DFT results

With hybrid DFT (HSE06), we obtain for ε-Bi2O3 (Pccn) (-2.4% biaxial strain in the (001) plane) a calculated smallest valence-to-conduction band gap at the same k-point of 3.129 eV. Experiment gives unstrained Bi2O3 (β, tetragonal, P-421c) a band gap of 2.58 eV.
Calculations on Sr5N2Se2 (C2/m) (at 2 GPa) with DFT (r2SCAN) yield a calculated smallest valence-to-conduction band gap at the same k-point of 1.300 eV.
Calculations on BaGe4O9 (P321) (+1.6% biaxial strain in the (11-20) plane, other dimensions held) with r2SCAN+rVV10 yield a calculated smallest valence-to-conduction band gap at the same k-point of 3.859 eV.
With revPBE0, we obtain for NaLiMgZrSe4 (P2/m) (-0.5% uniaxial strain along [100]) a calculated smallest valence-to-conduction band gap at the same k-point of 2.060 eV.
Calculations on BaBiCuS3 (Cmcm) (on the lattice of BaYCuS3) with DFT (r2SCAN) yield a calculated smallest valence-to-conduction band gap at the same k-point of 2.103 eV.
With r2SCAN50, we obtain for InGa7Te3Se5 (P3m1) a calculated smallest valence-to-conduction band gap at the same k-point of 3.300 eV.
With hybrid DFT (HSE06), we obtain for Al7NP6 (I-4m2) a calculated smallest valence-to-conduction band gap at the same k-point of 2.215 eV.
Calculations on Cu4Ge2TeSSe4 (Cm) with HSE12 yield a calculated smallest valence-to-conduction band gap at the same k-point of 1.271 eV.
With hybrid DFT (HSE06), we obtain for MgPbS2 (Pmc2_1) (on the lattice of MgHgS2) a calculated smallest valence-to-conduction band gap at the same k-point of 1.601 eV.
With r2SCAN+D4, we obtain for GaAl4B3As8 (Cm) a calculated smallest valence-to-conduction band gap at the same k-point of 0.778 eV.
Calculations on Hf2SnS4Se2 (P3m1) (-0.75% biaxial strain in the (0001) plane) with r2SCANh yield a calculated smallest valence-to-conduction band gap at the same k-point of 2.151 eV and a median energy of optical transitions of 5.817 eV.
With LDA (VWN), we obtain for rhombohedral Al4C3 (R-3m) (+3.38% shear strain between [0001] and [11-20]) a calculated smallest valence-to-conduction band gap at the same k-point of 1.971 eV.
Calculations on MgZn2O3 (P3m1) (+2.4% uniaxial strain along [11-20]) with optB88-vdW yield a calculated smallest valence-to-conduction band gap at the same k-point of 1.203 eV. In the lab, MgZn2O3 (alloy, P63mc) shows a band gap of 3.99 eV (film, optical transmission).
Calculations on Al7As3P4 (R3m) with hybrid DFT (HSE06) yield a calculated smallest valence-to-conduction band gap at the same k-point of 2.934 eV.
With hybrid DFT (HSE06), we obtain for In3Ga4P6As (R3m) a calculated smallest valence-to-conduction band gap at the same k-point of 1.498 eV.
Calculations on GeP4S7 (P-3m1) with hybrid DFT (HSE06) yield a calculated smallest valence-to-conduction band gap at the same k-point of 0.534 eV.
With DFT (r2SCAN), we obtain for Ag2PbSiSe2Te2 (C2) a calculated smallest valence-to-conduction band gap at the same k-point of 1.084 eV.
Calculations on YGaI2Cl2 (P-1) (+1% biaxial strain in the (001) plane) with hybrid DFT (HSE06) yield a calculated smallest valence-to-conduction band gap at the same k-point of 2.564 eV.
Calculations on In2Ga3P4Sb (Cm) (on the lattice of In2Al3P4Sb) with hybrid DFT (HSE06) yield a calculated smallest valence-to-conduction band gap at the same k-point of 1.400 eV.
With hybrid DFT (HSE06), we obtain for MgPb3Sn2S6 (P3m1) a calculated smallest valence-to-conduction band gap at the same k-point of 0.510 eV.
With hybrid DFT (HSE06), we obtain for NaLi2Rh3Se6 (R-3) a calculated smallest valence-to-conduction band gap at the same k-point of 1.710 eV.
With TPSSh, we obtain for Cd5HgS3Te3 (Cm) a calculated smallest valence-to-conduction band gap at the same k-point of 0.999 eV.
With hybrid DFT (HSE06), we obtain for CO2 (P4_2/mnm) a calculated smallest valence-to-conduction band gap at the same k-point of 8.953 eV and a directionally averaged hole effective mass (harmonic mean) of 2.929 m_e.
With HSE06+D3, we obtain for Zr5SSe9 (P3m1) a calculated smallest valence-to-conduction band gap at the same k-point of 1.684 eV.